First-principles data

At the SevenNet-0 (machine-learned potential) level, PuS [Pm3̄m] shows a cell volume per atom of 21.3 A^3/atom. Experiment gives PuS (Fm-3m) a volume of 21.27 Å³/atom (diffraction).
According to r2SCAN meta-GGA, Ti₂Al₇ [Fmmm] has a cell volume per atom of 15.9 A^3/atom.
At the r2SCAN meta-GGA level, ZnGa2SnO6 [R3] shows an average electron effective mass of 0.23 m_e.
According to PET-OMat-S (machine-learned potential), Pt₃Ti₂CuAl₆ [Cmmm] has a lowest q = 0 optical phonon frequency ν_opt (minus sign if imaginary) of 47.94 1/cm.
At the optB88-vdW level, Ba₄Pt [Pm3̄m] (under biaxial strain of -0.75% in the (001) plane) shows a density of electronic states g(E) within roughly 0.2 eV on either side of the Fermi level of 0.773 states/eV per atom.
At the MACE-MPA-0 (machine-learned potential) level, 15R-ZnS [R3m] (shear strain of +2.25% between the [11̄00] and [112̄0] directions) shows an elastic strain energy of 0.954 meV/atom and a shearing stress (τ) of 0.673 GPa.
According to DFT (PBEsol), TiCr₂AlC₂ [P6₃/mmc] (uniaxially strained by +2% along [0001]) has a magnetic moment of 0.19 μB/atom.
At the MACE-MPA-0 (machine-learned potential) level, BaLa2FeO6 [R-3] shows an elastic stiffness coefficient c44 of 11.47 GPa, a Poisson's ratio (Hill) of 0.314, a polycrystalline longitudinal elastic wave velocity v_l of 4.014 km/s, a transverse sound velocity v_t of the polycrystalline aggregate of 2.090 km/s and a Θ_D (elastic) of 272.1 K.